DFT results

When LiRuO3 [R32] is calculated with r²SCAN linear response, the magnon band width W_mag (linear-response method) is 253 meV, the Weiss constant θ from linear-response Jij is -1013 K and the spin-wave velocity (linear response) is 74.8 km s⁻¹.
When AcAlF6 [R-3m, no. 166] is calculated with r²SCAN+rVV10, the average volume per atom is 12 Å^3/atom.
We ran DFT-r2SCAN on Ba3SiO3 [P4/nbm, no. 125] and found that its total magnetic moment per atom is 0.0 μB per atom.
We ran DFT-r2SCAN on PbF2 (lead difluoride) [P-62c, no. 190] and found that its E_form is -2.6 eV per atom. Experimentally, PbF2 (phase not stated) has a formation enthalpy of -158.5 kcal/mol, or -2.291 eV/atom (single crystal, 298 K).
When P4O6 (tetraphosphorus hexaoxide) [Fd-3m, no. 227] is calculated with r²SCAN+D4, the total magnetic moment per atom is 0.0 μB per atom.
We ran r²SCAN+U on RbCo2F6 [Imma, no. 74] and found that its density is 3.89 g cm⁻³ and its formation energy ΔEcp relative to the most competing phases is 18 meV per atom.
We ran DFT-r2SCAN on TiRhGe [Pnma, no. 62] and found that its bulk modulus B0 is 183 GPa.
We ran DFT-r2SCAN on NbNS [Pmmn, no. 59] and found that its density is 4.29 g cm⁻³ and its formation energy ΔEcp relative to the most competing phases is 52 meV per atom.
When K2CuNiCl6 [P21/c, no. 14] is calculated with DFT-HSE06, the calculated Eg^dir is 2.46 eV.
We ran DFT-r2SCAN on ZrTeO4F2 [P1, no. 1] and found that its bulk modulus B0 is 36 GPa.
When SbSeI (antimony selenoiodide) [Pnma, no. 62] is calculated with optB86b-vdW, the E_form is -0.3 eV per atom. Measurements on SbSeI (Pnma) find a formation enthalpy of -77.31 kJ/mol, or -0.2671 eV/atom (powder, 298 K, electromotive force).
We ran r²SCAN+rVV10 on Cs2NaVTe4 [C2] and found that its density is 4.22 g cm⁻³, its formation energy ΔEcp relative to the most competing phases is 71 meV per atom and its cohesive energy is 3.07 eV per atom.
When TlMnTe2 [P63/mmc, no. 194] is calculated with DFT-r2SCAN, the calculated bandgap is 0.0 eV.
We ran DFT-r2SCAN on VMnRh2 [Fm-3m, no. 225] and found that its maximum on-site magnetic moment is 3.87 μ_B, its saturation magnetic polarisation Js is 1.23 T and its abs(P(EF)) is 67 %.
When RbEuHf2O6 [P-31m, no. 162] is calculated with DFT-r2SCAN, the calculated Eg^dir is 1.00 eV.
We ran r²SCAN+U+rVV10 on MoI3Cl6 [R-3, no. 148] and found that its average volume per atom is 31 Å^3/atom.
We ran r²SCAN+rVV10 on K2CuMnCl6 [P4/m, no. 83] and found that its maximum on-site magnetic moment is 4.15 μ_B, its saturation magnetic polarisation Js is 0.20 T, its abs(P(EF)) is 100 % and its magnetic energy difference ΔE = E_other − EFM (lowest-energy other order) is 8.7 meV per magnetic atom.
When TlHg2GaSe4 [I222, no. 23] is calculated with an optimally tuned hybrid with spin-orbit coupling, the calculated bandgap is 2.1 eV.
When TlSrI3 [Pnma, no. 62] is calculated with DFT-HSE06, the calculated bandgap is 3.4 eV.
When Na2Gd2HgO5 [P21/m, no. 11] is calculated with DFT-r2SCAN, the maximum on-site magnetic moment is 6.85 μ_B, the saturation magnetic polarisation Js is 0.00 T and the magnetic energy difference ΔE = E_other − EFM (lowest-energy other order) is -4 meV per magnetic atom.
When Bi8S3 [R-3m, no. 166] is calculated with r²SCAN+rVV10, the E_form is -0.2 eV per atom.
We ran r²SCAN+D4 on (HClO)(Cl2O) [P21, no. 4] and found that its E_form is -0.1 eV per atom.
We ran DFT-r2SCAN on Ca2LaO2(AsO4) [Cmc21] and found that its density is 4.40 g cm⁻³ and its cohesive energy is 5.68 eV per atom.
We ran r²SCAN+U on Y2Cr3O12 [C222] and found that its total magnetic moment per atom is 0.0 μB per atom.
When LiAgPdI6 [P312] is calculated with DFT-HSE06, the calculated bandgap is 0.7 eV.
When Mg2HfTiO6 [R3] is calculated with r²SCANh, the E_form is -3.3 eV per atom.
When CoF3 (cobalt(III) fluoride) [C2/c, no. 15] is calculated with r²SCANh, the calculated bandgap is 2.9 eV.
We ran DFT-r2SCAN on NiTaO4 [P2, no. 3] and found that its maximum on-site magnetic moment is 1.60 μ_B, its saturation magnetic polarisation Js is 0.00 T and its magnetic energy difference ΔE = E_other − EFM (lowest-energy other order) is -3 meV per magnetic atom.
When Ag4GeS4 [P-421c] is calculated with DFT-PBE, the density is 5.77 g cm⁻³, the formation energy ΔEcp relative to the most competing phases is 45 meV per atom and the cohesive energy is 3.03 eV per atom.
We ran DFT-HSE06 on LiBaVO4 [P63, no. 173] and found that its calculated bandgap is 5.5 eV.
We ran r²SCAN+rVV10 on SnTaOF5 [P-1, no. 2] and found that its total magnetic moment per atom is 0.0 μB per atom.
We ran DFT-HSE06 on Bi4O5Se [P2/c, no. 13] and found that its calculated bandgap is 1.5 eV.